First-principles data

Ba₄Ti₃O₁₀ in Cmce, pressure: 3 GPa
functional: DFT-r2SCAN
lattice constant a: 5.631 Å
lattice constant b: 5.632 Å
lattice constant c: 29.11 Å
density: 6.137 g/cm³
mean distance to the nearest neighbour: 2.148 Å
shortest distance from Ba to its first shell of neighbours: 2.728 Å

Mg2GeO4 in P-3m1, -0.5% biaxial strain in the (0001) plane
functional: rigid-ion Morse (force field)
volume: 11 Å³/atom
measured: unstrained Mg2GeO4 (Fd-3m): volume = 10.01 Å³/atom (diffraction)

Ga2BP3 in Imm2, -1.5% biaxial strain in the (001) plane
functional: DFT-PBEsol
remark: doubtful
static dielectric constant: 12

Ti₂GeO in Cmmm
functional: TPSS
density of states within about 0.2 eV of the Fermi level: 0.350 states/eV per atom
mean Fermi velocity: 3.483 10⁵ m/s

PtPdSi in I4̄m2
functional: DFT-PBE
formation energy: -0.7 eV/atom

GeTi in Pm3̄m
functional: DFT-PBEsol
volume: 16 Å³/atom

Ti₄CN in I4̄m2, -0.5% equibiaxial strain in (001)
functional: GFN1-xTB (tight binding)
energy relative to the unstrained cell: 0.495 meV/atom
mean in-plane stress, positive in tension: -1.502 GPa

HfGeSi₂O₈ in I4̄m2
functional: DFT-PBEsol
hole mass (harmonic mean over directions): 1.958 m_e

MnZnTe₂ in P4̄m2
functional: DFT-PBEsol
lattice constant a: 4.285 Å
lattice constant c: 6.193 Å
density: 5.485 g/cm³
mean distance to the nearest neighbour: 2.638 Å
shortest distance from Te to its first shell of neighbours: 2.633 Å
longest distance from Te to its first shell of neighbours: 2.653 Å

PbSi₂CGe₂ in P3m1
functional: DFT (LDA)
remark: doubtful: it includes the strain energy of another functional's geometry
formation energy: 0.3 eV/atom

CaSi₂ in P4₁32
functional: PET-OMat-S (machine-learned potential)
lowest optical phonon at the zone centre (negative if imaginary): 70.12 cm⁻¹

Ti₃Co₃Ge₂Si in P6̄2m, +0.5% equibiaxial strain in (0001)
functional: DFT-PBE
remark: doubtful: the average over energy may be far from the value at the Fermi level itself, and can even change the other way
density of states within about 0.2 eV of the Fermi level: 0.860 states/eV per atom

zinc-blende MnN in F4̄3m
functional: DFT-r2SCAN
remark: without LO-TO splitting
highest zone-center phonon: 549 cm-1

HfMoN₂ in P6̄m2
functional: DFT-r2SCAN
formation energy: -1.1 eV/atom

L12 LaSn₃
functional: PET-OMat-S (machine-learned potential)
longitudinal speed of sound in a polycrystal: 3.567 km/s
transverse speed of sound in a polycrystal: 2.033 km/s
elastic Debye temperature: 221.7 K
measured: Debye temperature = 205 K (calorimetric, experimental value quoted from Bucher et al.)

Bi₃AsSe₆, freestanding sheet, +4.8% uniaxial strain along the shortest lattice vector, other dimensions fixed
functional: PBE0@PBE
calculated band gap: 1.6 eV

NaCl-type YP
functional: DFT-PBEsol
density of states within about 0.2 eV of the Fermi level: 0.112 states/eV per atom

SrAl₂HfO₆ in Imm2
functional: SevenNet-0+D3(BJ) (machine-learned potential)
lowest optical phonon at the zone centre (negative if imaginary): -187.5 cm⁻¹

Sr₂NiTeO₆ in I4/m
functional: DFT-r2SCAN
remark: not the ground state
volume: 12 Å³/atom
measured: Sr2NiTeO6 (C2/m): volume = 12.33 Å³/atom (diffraction)

AuCo4In3 in P-6m2, at 2.5 GPa
functional: DFT-PBEsol
lattice constant a: 2.861 Å
lattice constant c: 17.89 Å
density: 10.17 g/cm³
mean distance to the nearest neighbour: 2.555 Å
shortest distance from In to its first shell of neighbours: 2.734 Å
longest distance from In to its first shell of neighbours: 2.861 Å

SrTl in Pm-3m, -1.2% biaxial strain in the (001) plane
functional: DFT-PBEsol
volume: 32 Å³/atom
measured: unstrained SrTl (Pm-3m): volume = 32.92 Å³/atom (diffraction)

VNbO₄ in Cmmm
functional: DFT-PBEsol
formation energy: -2.6 eV/atom

Fe₂NF₂Cl in Pmmm
functional: SevenNet-0 (machine-learned potential)
remark: not the ground state
bulk modulus: 68 GPa

GeSi₄C₅ in R3m
functional: DFT-PBE
electron effective mass: 0.38 m_e